Simulation summary

Rb2CuBr6 [C2/c] by r2SCAN -> atomic volume 38 Å^3/atom
La5S8I15 [Cm, monoclinic] by r2SCAN -> atomic volume 45 Å^3/atom
Fe3CoLi2O6 [P1, triclinic] by r2SCAN+U -> atomic volume 9 Å^3/atom
Mn3YLa2P3O3 [P4/nmm, tetragonal] by r2SCAN -> atomic volume 18 Å^3/atom
La2BaO4 [Fd-3m, cubic], spin polarisation off by r2SCAN -> atomic volume 21 Å^3/atom
C15 Fe2Lu [Fd-3m, cubic] by r2SCAN -> atomic volume 16 Å^3/atom
Eu2GeSe4 [P2_1, monoclinic] by r2SCAN -> atomic volume 28 Å^3/atom; vs experiment: volume 28.02 Å³/atom (diffraction)
FrCs2AgAt4 [I-4m2] by r2SCAN+rVV10 -> atomic volume 47 Å^3/atom
Cs2Si2S5 [I-42m, tetragonal] by r2SCAN+rVV10 -> atomic volume 33 Å^3/atom
LuMgV2O6 [P1] by r2SCAN+U -> atomic volume 11 Å^3/atom
NdLaGeS [I-4m2, tetragonal] by r2SCAN+rVV10 -> atomic volume 27 Å^3/atom
MoVCsCl6 [P3m1, trigonal] by r2SCAN+U+rVV10 -> atomic volume 30 Å^3/atom
Al4Ag2Te7 [C2, monoclinic] by r2SCAN -> atomic volume 32 Å^3/atom
Ni2RbN [Fd-3m, cubic] by r2SCAN -> atomic volume 18 Å^3/atom
orthorhombic VTbO3 by HSE06 -> atomic volume 11 Å^3/atom
W2CuLi2O8 [P-1, triclinic] by PBE -> atomic volume 11 Å^3/atom; vs experiment: volume 10.64 Å³/atom (diffraction)
NbRhB [P-62m] by r2SCAN -> atomic volume 12 Å^3/atom
AlNa3As2 [Ibam, orthorhombic] by r2SCANh -> atomic volume 24 Å^3/atom
InNb2C [P-3m1, trigonal] by r2SCAN -> atomic volume 16 Å^3/atom
ErPtZn [Pnma] by r2SCAN -> atomic volume 19 Å^3/atom
Bi2Se3 [P2_12_12_1, orthorhombic] by r2SCAN+rVV10 -> atomic volume 29 Å^3/atom; vs experiment: Bi2Se3 (R-3m): volume 28.38 Å³/atom (diffraction)
FeCrCeB6 [Imm2, orthorhombic] by r2SCAN -> atomic volume 9 Å^3/atom
BiLuSe3 [Pnma, orthorhombic] by r2SCAN+rVV10 -> atomic volume 26 Å^3/atom
TlGe2Te3 [C2/m] by HSEsol -> atomic volume 32 Å^3/atom